Compound	Symmetry	System	Functional	Remark	Result	expt.
GeCrTe₃	-	neutral Cr vacancy (VCr) in a sheet, 30-atom simulation cell, with respect to the elemental phases	r2SCAN meta-GGA	-	E_f 3.0 eV	-
NaCl-type strontium oxide (110)	-	d_slab = 9.0 Å	SevenNet-0+D3(BJ) (machine-learned potential)	-	surface energy 1.4 J m⁻²	-
Li2NbBiO6	R-3	(11-20) surface, 10.4 Å film	HSE06@PBE	-	calculated energy band gap 2.4 eV	-
Si₇Ge	Cm	-	GFN1-xTB (tight binding)	-	cell volume per atom 22 A^3/atom	-
MoIr (112̄0)	P6̄m2	d_slab = 8.2 Å	DFT-LDA	-	average nearest-neighbor distance ⟨dNN⟩ 2.589 Å; film thickness (nucleus to nucleus) 6.615 Å; shortest interatomic distance d_min 2.533 Å	-
Co	Fm-3m	-	DFT-LDA	-	DOS within ~0.2 eV of EF 1.132 states/eV per atom; Fermi-surface average of vF 3.778 10⁵ m/s; spin polarisation near the Fermi level -73.26 %; maximum local spin moment 1.657 μB	Co (cubic close-packed (fcc), nanocrystalline, Fm-3m): ordered moment = 1.8 μB (film, 21.6 nm, for Co, 300 K, SQUID magnetometry)
Li₂Sr₂CTe	Pmn2₁	neutral Li vacancy (VLi) (11-fold site), calculated in a cell of 24 atoms	DFT (PBEsol)	doubtful: the moment doesn't fit the electron count, so bands are partly filled on this k-mesh	net spin magnetization integrated over the cell 0.877 μB; maximum local spin moment 0.177 μB	-
Ni₂GaAs (100)	Pmn2₁	d_slab = 6.9 Å	DFT (PBE)	-	DOS within ~0.2 eV of EF 0.508 states/eV per atom	-
AgSe	F4̄3m	neutral Se vacancy (VSe), 32-atom simulation cell, Se-rich chemical potentials	PET-OMAD-S (machine-learned potential)	-	E_f 0.3 eV	-
NaBiSSe (100)	Pmn2₁	d_slab = 4.2 Å	SevenNet-0 (machine-learned potential)	-	surface energy 0.2 J m⁻²	-
cubic Laves phase yttrium dialuminide	-	neutral interstitial B atom (Bᵢ), 24-atom simulation cell, Y-rich chemical potentials	DFT (PBE)	doubtful: it includes the strain energy of another functional's geometry	E_f 1.9 eV	-
NbSiC₂ (112̄0)	R3m	d_slab = 4.8 Å	DFT (PBE)	-	DOS within ~0.2 eV of EF 0.272 states/eV per atom	-
Zr₂Pt₃S₃Se₇	P3m1	neutral Pt vacancy (VPt) (site 1 of 3), calculated in a cell of 45 atoms	r2SCAN+D3(BJ)	-	mean outward relaxation of the nearest neighbours around the defect 0.111 Å; displacement d_max of the most displaced host atom 0.238 Å	-
Mg₃ZnO₄	Pm3̄m	-	DFT (PBE)	-	Voigt–Reuss–Hill shear modulus 103.3 GPa; Hill-averaged Young's modulus 253.8 GPa; frequency of the highest optical mode at Γ in the computed cell 505.6 cm⁻¹; excess enthalpy over a mechanical mixture of Fm3̄m ZnO and Fm3̄m MgO -3.771 meV atom⁻¹; VRH Poisson's ratio 0.228; speed of sound (longitudinal, polycrystalline) 8.254 km s⁻¹	-
anatase TiO2	I41/amd	(110) surface, 5.3 Å film	DFT (PBEsol)	-	electron affinity 4.4 eV	TiO2 (anatase, I41/amd): electron affinity = 3.9 eV
VAg3	Pm-3m	(111) surface, 7.2 Å film	DFT (PBE)	-	average nearest-neighbor distance ⟨dNN⟩ 2.876 Å; film thickness (nucleus to nucleus) 4.768 Å; shortest interatomic distance d_min 2.842 Å	-
Mo₄Te₃S₅	P1	neutral Te-on-S antisite (TeS) (site 5 of 5), 24-atom simulation cell, with respect to the elemental phases	PBE+D3(BJ)	-	E_f 1.1 eV	-
cristobalite-type BAsO4	I-4	-	PBE0@PBE	-	calculated smallest valence-to-conduction band gap at the same k-point 7.677 eV	-
TiPdSi₂ (010)	Pmc2₁	d_slab = 4.8 Å	DFT (PBEsol)	-	electron affinity 4.6 eV	-
Cd₃ZnS₃Se	Ima2	neutral interstitial O atom (Oᵢ), 32-atom simulation cell, with respect to the elemental phases	DFT-LDA	doubtful: it includes the strain energy of another functional's geometry	E_f -0.4 eV	-
SiGe (010)	Pmm2	H-terminated 5.9 Å slab	DFT (PBE)	-	calculated energy band gap 1.6 eV	Si0.5Ge0.5 (alloy, amorphous): optical gap = 1.45 eV (film, hydrogenated a-Si,Ge:H, about 50 at.% Ge, glow discharge, Tauc plot)
ZrSnS₂Se₂	Pm	I on the Se site (ISe) (next to 2 Sn and 1 Zr), 1/8 substitution	PBE+D3(BJ)	-	substitutional energy -0.7 eV	-
Ga₃Al₃As₃SbP₂	P31m	-	r2SCAN meta-GGA	-	average electron effective mass 0.27 m₀	-
Bi4SeS5	Pm	sheet, 2 layers	r2SCAN+D4	-	cleavage energy Ecl 0.2 J m⁻²	-
zinc iodide	-	S on the I site (SI) in a sheet, 1/24 substitution	r2SCAN meta-GGA	-	electron affinity 5.5 eV	-
PtIr	R-3m	(11-20) surface, 9.6 Å film	PET-OMAD-S (machine-learned potential)	-	surface energy 2.6 J m⁻²	-
Nb₃SnS₈	Imm2	-	r2SCAN meta-GGA	doubtful	DOS within ~0.4 eV of EF 0.529 states/eV per atom	-
C54-titanium disilicide (100)	-	d_slab = 6.0 Å	DFT (PBE)	-	surface energy 2.1 J m⁻²	-
bismuth telluride	R3̄m	2D slab, 1 monolayer	r2SCAN+D3(BJ)	doubtful: it includes the strain energy of another functional's geometry	enthalpy of formation -0.2 eV atom⁻¹	-
L12 FeCu₃	Pm3̄m	-	DFT-LDA	not the ground state	maximum local spin moment 2.341 μB	-
CdHgZn₂S₄ (112̄0)	P3m1	d_slab = 7.9 Å	HSE06@PBE	-	calculated energy band gap 2.8 eV	-
AlTaO4	Cmmm	Hf substituting for Ta, 1 in 4	AM05	-	calculated widest gap in the density of states around EF 2.283 eV; calculated energy separation between the highest filled and lowest empty states 0.000 eV	-